Simulation summary

Calculations on Ta2AuLi (Pmmm) with MACE-MPA-0 (machine-learned potential) yield a ΔEf of 0.18 eV per atom. In experiments on CdO (monteponite, Fm-3m), the bulk modulus is 148 GPa (isothermal). With DFT (PBEsol), we obtain for CdO (P42/mnm) a bulk elastic modulus of 91 GPa. With PET-OMAD-S (machine-learned potential), we obtain for monoclinic ZrHf3CN3 (Pm) (+0.8% uniaxial strain along [100]) a mean atomic volume of 11.8 Å³ per atom. Calculations on rhombohedral NiFe2V (R-3m) with DFT (PBE) yield a magnetization M of 0.71 Bohr magnetons per atom. Calculations on orthorhombic GaNi2La2As (Imm2) (+0.5% biaxial strain in the (001) plane) with DFT (PBEsol) yield a unit-cell parameter a of 4.108 Å, a b of 4.143 Å, a lattice constant c of 14.41 Å, a density of 7.309 g/cc, a mean nearest-neighbour (NN) spacing of 2.627 Å and a shortest Ga–X distance (X in the first shell) of 2.401 Å. Calculations on La4Se3S (Pm-3m) with r2SCAN meta-GGA (remark: doubtful) yield a mean density of states in a window of roughly ±0.2 eV centred on EF of 0.601 states/eV per atom. With DFT (PBE), we obtain for monoclinic BiSb (P21/m) (-2% uniaxial strain along [001]) a σ_uniaxial (tensile > 0) of -1.589 GPa. With PET-OMat-S+D3(BJ) (machine-learned potential), we obtain for rhombohedral GaBiSeTe2 (R3m) a mean atomic volume of 28.0 Å³ per atom. Calculations on monoclinic HgCdSTe (P2) with PET-OMat-S (machine-learned potential) yield a ΔEf of -0.26 eV per atom. With DFT (PBE), we obtain for rhombohedral AlGaO3 (R-3) a ΔEf of -2.41 eV per atom. Experimentally, Mg2SiO4 (Pnma) at ambient pressure has a volume of 10.37 Å³/atom (295 K, diffraction). With PET-OMat-S (machine-learned potential), we obtain for forsterite (Mg2SiO4) (Pnma) (at 4.5 GPa) a mean atomic volume of 10.3 Å³ per atom. With PET-MAD-S 1.6 (machine-learned potential), we obtain for normal spinel In2MgO4 a mean atomic volume of 12.7 Å³ per atom. With PET-MAD-S 1.6 (machine-learned potential), we obtain for trigonal MgPbSSe (P3m1) a mean atomic volume of 23.7 Å³ per atom. With DFT (PBEsol), we obtain for Zn8S7Se (P3m1) (at 5 GPa) a unit-cell parameter a of 3.739 Å, a lattice constant c of 24.48 Å, a density of 4.630 g/cc, a mean nearest-neighbour (NN) spacing of 2.283 Å, a shortest Se–X distance (X in the first shell) of 2.352 Å and a longest Se bond length in the first coordination shell of 2.386 Å. Calculations on orthorhombic NbVTl6O8 (Amm2) with DFT (PBE) yield a mean atomic volume of 21.9 Å³ per atom. Calculations on hexagonal GaInCu2O4 (P-6m2) (-0.75% uniaxial strain along [0001]) with PBE0 yield a calculated E_gap of 2.42 eV. Calculations on rhombohedral Sn4Ir3Fe (R3) with DFT (PBEsol) (remark: not the ground state) yield a magnetization M of 0.17 Bohr magnetons per atom. Calculations on tetragonal TiPbO2Te (P4/mmm) with MACE-MPA-0+D3(BJ) (machine-learned potential) yield an elastic stiffness c11 of 191.1 GPa, an elastic stiffness c12 of 123.0 GPa, an elastic stiffness c13 of -8.22 GPa, an elastic stiffness c33 of 107.2 GPa and an elastic stiffness c44 of -1.03 GPa. Calculations on tetragonal Zr2PbSrO6 (P4/mmm) with r2SCAN meta-GGA yield a ΔEf of -3.10 eV per atom. Calculations on tetragonal Sn2Ir2Ho (I4/mmm) with MACE-MPA-0 (machine-learned potential) yield an isotropic shear modulus μ (Hill approximation) of 35.01 GPa, a Hill Young's modulus EH of 96.56 GPa, an elastic stiffness c11 of 148.4 GPa, an elastic stiffness c12 of 113.8 GPa, an elastic stiffness c13 of 120.5 GPa and an elastic stiffness c33 of 217.4 GPa. With DFT (PBEsol), we obtain for monoclinic SnCu2MgSe4 (C2/m) (remark: doubtful: it includes the strain energy of another functional's geometry) a ΔEf of -0.41 eV per atom. Experimentally, Li (P63/mmc) has a volume of 21.34 Å³/atom (78 K, diffraction). Calculations on hcp Li (P63/mmc) with MEAM (force field) yield a mean atomic volume of 21.3 Å³ per atom. Calculations on tetragonal GeBi2Se2Te2 (I-4m2) with revPBE (remark: doubtful: it includes the strain energy of another functional's geometry) yield a ΔEf of -0.05 eV per atom. Calculations on Al2PAs (R3m) with PBE+D4 yield a minimum optical phonon frequency ω_min at the Γ point (imaginary modes negative) of 88.33 cm-1. With DFT-LDA, we obtain for tetragonal ZnSn2MgO4 (P4mm) a calculated lowest direct bandgap of 1.393 eV. In the lab, unstrained CsBr (Pm-3m) shows a highest zone-centre phonon of 76.39 cm⁻¹ (measured phonon dispersion). With DFT (PBEsol), we obtain for CsCl-type CsBr (Pm-3m) (+2.4% biaxial strain in the (110) plane) (remark: without LO-TO splitting) a maximum zone-center phonon frequency (no LO-TO splitting) of 71 cm-1. With WC, we obtain for tetragonal AlCuNiRu (P4mm) (+1% uniaxial strain along [001]) a calculated E_gap of 0.00 eV. With DFT (PBEsol), we obtain for CuAu-ordered GaInSb2 a mean atomic volume of 31.5 Å³ per atom. Experiment gives GaSb (F-43m) a band gap of 0.75 eV (zincblende, 300 K). With HSE06 hybrid DFT, we obtain for zincblende GaSb (F-43m) a calculated E_gap of 0.27 eV. Calculations on rhombohedral Ti2Hf2CN3 (R-3m) (+1.5% uniaxial strain along [0001]) with SevenNet-l3i5 (machine-learned potential) yield a strain energy of 2.532 meV per atom and a σ_uniaxial (tensile > 0) of 4.953 GPa. Calculations on spinel In2ZnO4 (Fd-3m) (+2.4% uniaxial strain along [001]) with WC yield a calculated lowest direct bandgap of 1.155 eV. As measured, CsO2 (I4/mmm) at ambient pressure has a highest zone-centre phonon of 1136 cm⁻¹ (single crystal, Raman). With DFT-LDA, we obtain for tetragonal CsO2 (I4/mmm) (at 4 GPa) (remark: without LO-TO splitting) a maximum zone-center phonon frequency (no LO-TO splitting) of 1217 cm-1.